First-principles data

Within r2SCAN, tin oxide (Sn7O8) (P2_1/c) (remark: with spin-orbit coupling) is found to have an energy above the convex hull of competing phases of 51 meV per atom.

Ti4ON3 (Pm-3m) was studied in r2SCAN, where its mass per unit volume equals 5.44 g/cm^3, its energy above the convex hull of competing phases equals 59 meV per atom, its crystal binding energy relative to isolated atoms equals 6.59 eV atom⁻¹ and its electronic density of states at the Fermi level N(EF) equals 0.47 per eV per atom.

Within r2SCAN, the Hf-Cu-Ag compound Hf3Cu2Ag (P4/nmm) (remark: the magnetic order is undecided) is found to have a maximum on-site magnetic moment of 0.26 Bohr magnetons, a saturation magnetisation μ_0M_s of 0.12 T, a magnitude of the spin polarisation of the Fermi-level density of states of 5 % and an energy of the lowest non-ferromagnetic order relative to the ferromagnetic state of 2 meV per magnetic atom.

Within HSE06, CeCmO4 (I4_1/amd) is found to have a calculated E_gap of 1.37 eV.

Within PBEsol, a (150)-oriented surface of tantalum nickel boride (TaNiB2) (Cmcm) (non-spin-polarized) is found to have a surface energy γ of 2.92 J/m2.

Within the study of adsorption in HSE06 (starting from r2SCAN's structures), a (013)-oriented surface of Zr-Rh compound ZrRh2 (Pnma) is found to have an OH adsorption energy (HSE06) of -1.28 eV.

Within RPBE against the same mixture relaxed again, tantalum nitride (Ta4N5) (I4/m) (compare: mixture) is found to have an energy above the competing-phase mixture (RPBE) of 42 meV per atom.

NaBaSnTaO6 (P4/nmm) was studied in r2SCAN, where its atomic volume equals 13.2 Å³ per atom.

ordered GeTe0.2Se0.8 (Cm) was studied in r2SCAN, where its calculated direct band gap equals 0.74 eV.

Within r2SCAN+U+rVV10, Cu2Si2O5 (P1) is found to have an atomic volume of 14.2 Å³ per atom.

TlSbO3 (P6_322) was studied in r2SCAN+rVV10, where its atomic volume equals 17.2 Å³ per atom. As measured, it has a volume of 17.40 Å³/atom (diffraction).

A (101)-oriented surface of scandium cobalt silicide (ScCoSi) (Pnma) was studied in PET-MAD, on structures that it relaxed and DFT didn't (remark: on (101), next to Co, Sc and Si), where its MLIP activation barrier Ea for N2 dissociation from the gas phase at MLIP-optimized geometries equals 0.70 eV and its MLIP energy of adjacent coadsorbed N2 fragments (MLIP-relaxed structures) equals -0.03 eV.

Al on Sn's site in CaSnN2 (R-3m) was studied in r2SCAN+rVV10, against HSE06's band edges, where its Al acceptor level above the valence band maximum equals 0.36 eV and its trap depth of the deepest defect level, relative to the nearest band edge equals 0.36 eV.

Within HSE06, CsTi2O4F (Pna21) is found to have a calculated direct band gap of 4.54 eV, a calculated band gap with SOC of 4.54 eV, a mass per unit volume of 3.91 g/cm^3 and an energy above the convex hull of competing phases of 49 meV per atom.

The (111) surface of NiGaSi (F-43m) (no spin) was studied in r2SCAN, where its surface energy γ equals 1.38 J/m2.

Ca7MgCd2O10 (Cm) was studied in derived from a search for surface states (r2SCAN) (remark: may differ on a face or cut of like energy), where its bulk bandgap retention at the surface with a semilocal functional equals 93 %.